First-principles data

Compound  Symmetry  System  experimental value  Functional  Remark  Result
tetragonal Ga$_2$B$_3$N$_3$P$_2$  I$\bar{4}$m2  -  -  PBEsol  doubtful: it relaxed to a cell whose proportions differ from the given one's by over 8%  R(589 nm) 31.10 %; RI at 589 nm 2.798; optical constant k at λ = 589 nm 1.348; RI at 193 nm 2.067; optical constant k at λ = 193 nm 2.062
trigonal Ir$_3$AgCu$_2$  P3m1  under biaxial strain of +1% in the (10$\bar{1}$0) plane  -  r²SCAN-L  -  density of states N(E) averaged over approximately E$_F$ ± 0.2 eV 0.843 states/eV per atom
monoclinic C$_4$H$_{10}$  P2$_1$/c  under biaxial strain of -3.6% in the (001) plane  -  MGGAC  -  electron effective mass m* 2.22 m_e
orthorhombic Sc$_4$BiTe$_3$  Pmmm  -  -  PBEsol  -  density of states N(E) averaged over approximately E$_F$ ± 0.2 eV 0.650 states/eV per atom
orthorhombic W$_2$Ru$_5$Ni  Amm2  under biaxial strain of -1% in the (001) plane  -  LDA  -  calculated band gap 0.0 eV
tetragonal Zr$_8$V  I4/mmm  -  -  r2SCAN  not the ground state; doubtful  mass density 6.554 g/cm³; average nearest-neighbour interatomic distance 2.976 Å; unit-cell edge length a 11.11 Å; unit-cell edge length c 3.204 Å; mean bond length between the V site and its 8 nearest neighbours 2.901 Å
tetragonal ScTa$_2$Ga$_4$  I4/mmm  -  -  MACE-MPA-0 (machine-learned potential)  -  C44 49.31 GPa; Poisson's ratio from the Hill-averaged bulk and shear moduli 0.290; longitudinal sound velocity v$_l$ (polycrystalline) 4.638 km s⁻¹; v$_t$ (polycrystal) 2.521 km s⁻¹; elastic-constant Debye temperature T$_D$ 324.4 K
orthorhombic NiRuAl$_3$  Cmmm  -  -  vdW-DF  -  density of states N(E) averaged over approximately E$_F$ ± 0.4 eV 0.451 states/eV per atom
MoCu3Te4  P-43m  -  -  PBEsol  -  density of states N(E) averaged over approximately E$_F$ ± 0.2 eV 0.767 states/eV per atom
Bi4Ti3O12  I4/mmm  at 5 GPa  Bi4Ti3O12 (Fmmm) at ambient pressure: volume = 12.97 Å³/atom (diffraction)  PBEsol  -  cell volume per atom 12 Å^3/atom
CaNiF5  Immm  -  -  HSE06  -  largest single-site spin moment (m$_{max}$) 0.833 Bohr magnetons
cubic SFWO  Fm$\bar{3}$m  ferromagnetic (001) planes stacked antiferromagnetically  Sr2FeWO6 (P21/c): volume = 12.57 Å³/atom (diffraction)  PBEsol  -  cell volume per atom 12 Å^3/atom
VW2Si6  Immm  at 12 GPa  -  r2SCAN  -  density of states N(E) averaged over approximately E$_F$ ± 0.2 eV 0.271 states/eV per atom
orthorhombic V$_6$Cr$_2$Mo$_3$In  Immm  under 9 GPa pressure  -  HSE06  -  density of states N(E) averaged over approximately E$_F$ ± 0.4 eV 0.533 states/eV per atom
triclinic MgGe$_2$O$_5$  P$\bar{1}$  -  -  PBEsol  -  electron effective mass m* 0.31 m_e
GdLuO3  P63/mmc  on the lattice of GdScO3  -  HSE06  -  largest single-site spin moment (m$_{max}$) 6.833 Bohr magnetons
In2Ga2STe5  Cm  +4.5% biaxial strain in the (100) plane, other dimensions held  -  HSE06  -  calculated E$_g$ (direct) 0.833 eV; ΔE vs. the undeformed cell 21.54 meV atom⁻¹; mean in-plane stress σ$_∥$ (positive = tensile) 2.128 GPa
C54 titanium digermanide  Fddd  under biaxial strain of +0.5% in the (010) plane  -  PET-OMAD-S (machine-learned potential)  -  ΔE vs. the undeformed cell 0.788 meV atom⁻¹; mean in-plane stress σ$_∥$ (positive = tensile) 1.612 GPa
cubic MgSn$_3$N$_4$  Pm$\bar{3}$m  -  -  PBEsol  -  Poisson's ratio from the Hill-averaged bulk and shear moduli 0.259; longitudinal sound velocity v$_l$ (polycrystalline) 6.355 km s⁻¹; v$_t$ (polycrystal) 3.624 km s⁻¹; elastic-constant Debye temperature T$_D$ 514.1 K
orthorhombic BaCaMnO$_4$  Fmm2  -  -  mBJ  -  largest single-site spin moment (m$_{max}$) 2.514 Bohr magnetons
rhombohedral Hg$_3$Zn$_4$S$_5$Se$_2$  R3m  -  -  PBEsol  -  cell volume per atom 23 Å^3/atom
trigonal ZrVN$_2$  P3m1  -  -  r2SCAN  -  unit-cell edge length a 3.129 Å; unit-cell edge length c 14.73 Å; mass density 6.786 g/cm³; average nearest-neighbour interatomic distance 2.159 Å; shortest center-to-vertex distance in the Zr coordination polyhedron 2.217 Å; distance from Zr to its farthest first-shell neighbor 2.259 Å
Ta5W4  I4/mmm  -  -  PET-OMat-S (machine-learned potential)  -  K$_0$ 226 GPa
CsCl-type RhTi  -  -  RhTi (P4/mmm): volume = 14.95 Å³/atom (diffraction)  SevenNet-l3i5 (machine-learned potential)  -  cell volume per atom 15 Å^3/atom
triclinic FeRh$_2$S$_4$  P$\bar{1}$  uniaxial strain ε = +2% along [001]  -  r2SCAN  -  net spin moment 0.0 Bohr magnetons per atom
monoclinic C$_7$H$_8$N$_2$O$_2$  Cc  -  optical gap = 2.49 eV (powder, diffuse reflectance)  rVV10  -  calculated band gap 1.7 eV
orthorhombic Pt$_4$SiGe$_3$  Pmm2  fixed Sn$_4$SiGe$_3$ cell  -  vdW-DF-cx  -  density of states N(E) averaged over approximately E$_F$ ± 0.2 eV 1.108 states/eV per atom
tetragonal Zr$_4$N$_2$O$_5$  I4cm  -  -  MACE-MPA-0 (machine-learned potential)  -  minimum optical phonon frequency ω$_{min}$ at the Γ point (imaginary modes negative) 108.3 cm-1
Nb3TiSi2Sn2  P-3m1  P-3m1 order with 20% unlike pairs  -  HSE06  doubtful: it includes the strain energy of another functional's geometry  ΔE relative to the P3m1 configuration 0.734 meV atom⁻¹
tetragonal Ti$_3$Ga$_2$  P4/mbm  -  -  HSE06  -  K$_0$ 135 GPa
orthorhombic CH$_4$N$_2$Se  Pmc2$_1$  under 2 GPa pressure  -  r²SCAN+D3(BJ)  -  calculated band gap 3.0 eV
monoclinic GeC$_2$O$_4$  C2/c  -  -  LDA  doubtful  electron effective mass m* 3.57 m_e